1. HgSe (Pnma), -2.25% biaxial strain in the (100) plane, other dimensions held: rVV10 (remark: without LO-TO splitting) ω_max(Γ) 188 cm^-1; vs experiment: unstrained HgSe (F-43m): highest zone-centre phonon 133 cm⁻¹ (90 K, Raman scattering)